First-principles data

WMoReS6 (tungsten molybdenum rhenium sulfide), two-dimensional structure, +2.4% in-plane uniaxial strain perpendicular to the shortest lattice vector / MS2 / work function φ 4.50 eV
rhombohedral intermetallic IrCo2Ni in R-3m, lattice parameters set to FeCo2Ni values / DFT (PBE) (remark: doubtful) / density of states N(E) averaged over approximately EF ± 0.2 eV 1.405 states/eV per atom
rhombohedral ReSSe in R3m / DFT (PBE) / density of states N(E) averaged over approximately EF ± 0.2 eV 0.695 states/eV per atom / average Fermi velocity 3.511 10⁵ m/s
monoclinic lithium niobate in C2/m, -0.5% (001) biaxial strain / PET-OMat-S (machine-learned potential) / cell volume per atom 12.8 Å³ per atom; vs measured: unstrained LiNbO3 (R3c): volume 10.62 Å³/atom (293 K, diffraction)